Computed values

According to DFT (r2SCAN), Zn2InSbO6 [R3] has a volume of 11.3 Å³ per atom.

At the DFT (r2SCAN) level, CaBa<sub>2</sub>O<sub>3</sub> [P-3m1] shows a volume of 18.6 Å³ per atom.

According to DFT (r2SCAN), NdCuSe2 [P21/c] has a volume of 22.5 Å³ per atom. As measured, it has a volume of 21.81 Å³/atom (diffraction).

According to DFT (r2SCAN), Na<sub>3</sub>OsO<sub>6</sub>H<sub>2</sub> [P2<sub>1</sub>/m] has a volume of 11.4 Å³ per atom. Measurements on Na3OsO6H2 (P21/m) find a volume of 11.71 Å³/atom (293 K, diffraction).

At the DFT (r2SCAN) level, Cr<sub>2</sub>PbK<sub>2</sub>O<sub>8</sub> [R-3m] shows a volume of 15.0 Å³ per atom.

At the DFT (r2SCAN) level, Ac<sub>2</sub>Ce<sub>2</sub>O<sub>7</sub> [Fd-3m] shows a volume of 16.8 Å³ per atom.

According to DFT (r2SCAN), MgTiF6 [Fm-3m] has a volume of 14.2 Å³ per atom.

At the DFT (r2SCAN) level, Ba3CaIr2O9 [C2/c] shows a volume of 14.6 Å³ per atom.

According to DFT (r2SCAN), AgCrZrS4 [Imma] has a volume of 20.6 Å³ per atom.

At the DFT (r2SCAN) level, Ag<sub>4</sub>GeP<sub>10</sub> [R3m] shows a volume of 19.7 Å³ per atom.

At the r2SCAN+U level, Nb<sub>2</sub>Ni<sub>4</sub>O<sub>9</sub> [Pbcn] shows a volume of 10.6 Å³ per atom. When it is measured, the volume is 10.57 Å³/atom (diffraction).

According to DFT (r2SCAN), Be<sub>2</sub>Zn<sub>2</sub>K<sub>2</sub>Si<sub>3</sub>O<sub>11</sub> [Imma] has a volume of 12.2 Å³ per atom. When it is measured, the volume is 12.18 Å³/atom (diffraction).

At the DFT (r2SCAN) level, BABF (BaAl(BO<sub>3</sub>)F<sub>2</sub>) [P-62c] shows a volume of 12.1 Å³ per atom. In the lab, BaAl(BO3)F2 (P63/m) shows a volume of 12.12 Å³/atom (diffraction).

At the DFT (r2SCAN) level, Sc2O2(SeO3) [P21/c] shows a volume of 13.4 Å³ per atom.

At the DFT (r2SCAN) level, CaHgO2 [R-3m] shows a volume of 17.2 Å³ per atom.

At the r2SCAN+rVV10 level, barium oxide (BaO) [P6<sub>3</sub>/mmc] shows a volume of 24.6 Å³ per atom.

At the DFT (r2SCAN) level, TiZr<sub>2</sub>O<sub>6</sub> [P4<sub>2</sub>/mnm] shows a volume of 12.0 Å³ per atom.

According to DFT (r2SCAN), cadmium tetraphosphide (CdP<sub>4</sub>) [P2<sub>1</sub>/c] has a volume of 20.7 Å³ per atom. Experimentally, it has a volume of 20.67 Å³/atom (diffraction).

According to DFT (r2SCAN), HgAs<sub>2</sub>O<sub>6</sub> [P-31m] has a volume of 11.5 Å³ per atom. Experiment gives it a volume of 11.28 Å³/atom (293 K, diffraction).

At the DFT (r2SCAN) level, tantala (Ta<sub>2</sub>O<sub>5</sub>) [Pbam] shows a volume of 17.3 Å³ per atom. As measured, Ta2O5 (Pmmm) has a volume of 12.73 Å³/atom (diffraction).

According to r2SCAN+U, CsFeS<sub>2</sub>O<sub>8</sub> [P-3] has a volume of 15.4 Å³ per atom.

According to DFT (r2SCAN), Ba2Ga2O5 [Imma] has a volume of 14.4 Å³ per atom.

According to DFT (r2SCAN), Bi4Ir6O19 [I23] has a volume of 12.6 Å³ per atom.

According to DFT (r2SCAN), RuSr<sub>3</sub>O<sub>6</sub> [P1] has a volume of 14.0 Å³ per atom.

At the DFT (r2SCAN) level, orthorhombic AlF<sub>7</sub>MgNa<sub>2</sub> [Imma, No. 74] shows a volume of 11.6 Å³ per atom. Experimentally, it has a volume of 11.67 Å³/atom (133 K, diffraction).

According to DFT (r2SCAN), pyrite-type zinc diselenide has a volume of 20.9 Å³ per atom.

According to DFT (r2SCAN), Ba2NdSbO6 [R-3] has a volume of 15.8 Å³ per atom. When Ba2NdSbO6 (Fm-3m) is measured, the volume is 15.59 Å³/atom (diffraction).

According to DFT (r2SCAN), AgZnVO4 [I-4] has a volume of 15.2 Å³ per atom.

At the DFT (r2SCAN) level, SnTiCa<sub>2</sub>Si<sub>2</sub>O<sub>10</sub> [P-1] shows a volume of 11.9 Å³ per atom.

At the r2SCAN+rVV10 level, NaSrAs [P-62m] shows a volume of 26.7 Å³ per atom. As measured, NaSrAs (P-62m) has a volume of 27.04 Å³/atom (diffraction).

At the DFT (r2SCAN) level, Cr<sub>4</sub>MgAgSe<sub>8</sub> [F-43m] shows a volume of 21.9 Å³ per atom.

According to r2SCAN+rVV10, Hg3Se2Cl2 [I213] has a volume of 26.5 Å³ per atom. Measurements on it find a volume of 26.56 Å³/atom (diffraction).